- VNi in P4/mmm, #123, (101) facet, NSP calculation: r²SCAN E_vac − EF 4.91 eV
- B2 RuGa in Pm-3m: r²SCAN electrical resistivity of a square nanowire 8 nm wide at 300 K (r2SCAN, with any SOC correction) 16.2 μΩ·cm, electron transport relaxation time τtr at 300 K (Drude model, r2SCAN, incl. any SOC correction) 8.0 fs, phonon contribution to the resistivity at 77 K from Ziman's formula with the r2SCAN functional and any spin-orbit coupling (SOC) correction 1.80 μΩ·cm, Drude plasma frequency from r2SCAN, SOC-corrected where applicable 7.61 eV, r2SCAN phonon-limited temperature coefficient of resistivity α at 300 K with any correction for spin-orbit coupling 0.355 % per K, maximum-to-minimum directional resistivity ratio 1.00
- LaAu2Al3 in C2/m, #12, (010) facet: r²SCAN E_vac − EF 4.00 eV
- Hg2BeTe3 in Cmc21, #36, temperature: 300: Boltzmann equation in PET-MAD, on a structure that the potential relaxed and DFT didn't relative coherence contribution to the lattice thermal conductivity at 300 K (BTE, machine-learned potential) 7.59 %, proportion of heat-carrying phonon scattering due to 4-phonon interactions at 300 K (Peierls-Boltzmann equation, machine-learning force field) 23.2 %, phonon mean-free-path at a normalised accumulated thermal conductivity of 0.5 at 300 K (Peierls–Boltzmann equation, ML interatomic potential) 74.9 nm, κL along a at 300 K (MLIP, BTE) 0.70 W m⁻¹ K⁻¹, lattice thermal conductivity along the b axis at 300 K from the Boltzmann transport equation with a machine-learning potential 1.08 W m⁻¹ K⁻¹, κL,c(300 K) from MLIP + phonon BTE 1.14 W m⁻¹ K⁻¹
- Fe5Co in P-3m1, #164: r²SCAN mean atomic volume 11.6 Å³/atom
- ScTiO3 in R-3: r²SCAN+U B0 195 GPa
- Cu2ZnSnTe2Se2 in P1, #1, (11-1) facet: r²SCAN+rVV10 (remark: may be polar) surface energy γ 0.56 J/m^2
- SnGe in F-43m: r²SCAN mean atomic volume 28.8 Å³/atom
- HgCl2 (mercuric chloride) in Pnma, #62, (111) facet: r²SCAN+rVV10 surface energy γ 0.21 J/m^2
- CaMg2Bi2 in P-3m1, #164: G₀W₀@r²SCAN, with spin-orbit coupling where it matters, averaged at 300 K, over all directions avg. mh* at the G0W0 level 0.275 m_e; vs experiment: hole mass = 0.46 m_e (single crystal, density-of-states mass from room-temperature Seebeck and Hall data)
- BeGeAsP in Cc, temperature: 300, mass of: As, mass: 31.0: Boltzmann equation in r²SCAN, with As's mass set to 31 average lattice thermal conductivity at 300 K (BTE, r2SCAN) with the atomic mass of one element changed 51.10 W m⁻¹ K⁻¹, largest eigenvalue of κ_lat (r2SCAN, phonon BTE, T = 300 K, one element's mass altered) 52.13 W m⁻¹ K⁻¹, κ_lat along the lowest-conductivity axis (T = 300 K, BTE, r²SCAN, mass of one atomic species changed) 49.65 W m⁻¹ K⁻¹, ratio of κph along the most conductive direction to that along the least conductive at 300 K with one element assigned a different mass (Boltzmann transport, r²SCAN meta-GGA) 1.05, κ_lat (avg., isotopically pure, 300 K, r2SCAN-BTE, mass of one element modified) 61.44 W m⁻¹ K⁻¹, r²SCAN BTE mode-averaged phonon linewidth normalized by frequency at 300 K with mass substitution on one element 0.23 %
- SrCu5Al7 in Imm2, #44: r²SCAN magnetization M 0.00 μB/atom
- HfNiBe4 in P-6m2, #187: r²SCAN ρ 7.09 g/cm3, decomposition energy ΔEd (compound minus competing phases) 10 meV atom⁻¹, cohesive energy Ec 4.71 eV per atom, DOS at the Fermi level 0.31 per eV per atom
- Si2Se in Cmcm, #63: HSE theoretical energy gap 0.57 eV
- SrRu2 in Fd-3m, #227: r²SCAN rms electron velocity at the Fermi level 5.53 10⁵ m/s, plasma frequency along the a axis 5.64 eV, plasma frequency along the b axis 5.64 eV, c-axis plasma frequency 5.64 eV
- Mo3Se3I in R-3, #148: r²SCAN+rVV10 magnetization M 0.00 μB/atom
- Ca3SiN3 in R-3, #148, (01-12) facet: r²SCAN surface energy γ 0.99 J/m^2
- Sc3BO6 in Cmc21, #36: r²SCAN+rVV10 formation energy from the elements -3.58 eV per atom
- GdPd in Cmcm, #63, (101) facet: r²SCAN surface energy γ 1.07 J/m^2
- Ac3SnSe2 in C2/c, #15: r²SCAN+rVV10 B0 58 GPa
- MgNiF6 in R-3: r²SCAN+U κL along a at 300 K (BTE, r2SCAN+U) 9.23 W m⁻¹ K⁻¹, r2SCAN+U phonon thermal conductivity in the b direction at 300 K from the Boltzmann transport equation 9.23 W m⁻¹ K⁻¹, lattice thermal conductivity along the c axis at 300 K (BTE, r2SCAN+U) 12.23 W m⁻¹ K⁻¹, largest eigenvalue of κ_lat (r2SCAN+U, phonon BTE, T = 300 K) 12.23 W m⁻¹ K⁻¹, phonon mean free path at 50% cumulative lattice thermal conductivity at 300 K (BTE, r2SCAN+U) 37.1 nm, average κL at 300 K without isotope scattering (r2SCAN+U, phonon BTE) 10.29 W m⁻¹ K⁻¹
- PtSi3P2 in P1, #1, (101) facet: r²SCAN (remark: may be polar) surface energy γ 1.46 J/m^2
- RbSn3As3 in Pnma, #62: r²SCAN+rVV10 largest eigenvalue of κ_lat (r2SCAN, phonon BTE, T = 300 K) 3.50 W m⁻¹ K⁻¹
- WSi in P4/nmm, #129, (101) facet: r²SCAN E_vac − EF 4.83 eV
- CuAlSnS4 in Imma, #74: r²SCAN+rVV10 modulus of rigidity 45 GPa, Young's modulus (Y) 116 GPa
- InSeCl in P21/c: HSE06+D3 formation energy from the elements -0.96 eV per atom
- Sr2ZnS3 in Pnma, (210) surface: r²SCAN surface energy γ 0.52 J/m^2
- kesterite CZTSe: r²SCAN, harmonic RMS displacement of Sn along one axis at 298 K (r2SCAN) 0.0983 Å
- AgReO4 in I41/a: r²SCAN, of the electrons alone, at long wavelengths birefringence Δn 0.003, optical refractive index 2.068
- PbBiO2Cl in Cmcm: HSE theoretical Eg^dir 3.02 eV; vs experiment: optical gap = 2.45 eV (at an unstated temperature, by diffuse reflectance, on a powder)
- ordered Mg0.8Zn0.2S in R3m, #160: r²SCAN+rVV10 ρ 2.45 g/cm3, decomposition energy ΔEd (compound minus competing phases) 57 meV atom⁻¹, cohesive energy Ec 3.93 eV per atom
- Ba3Pt2Zn3 in Cmcm, #63: r²SCAN magnetization M 0.00 μB/atom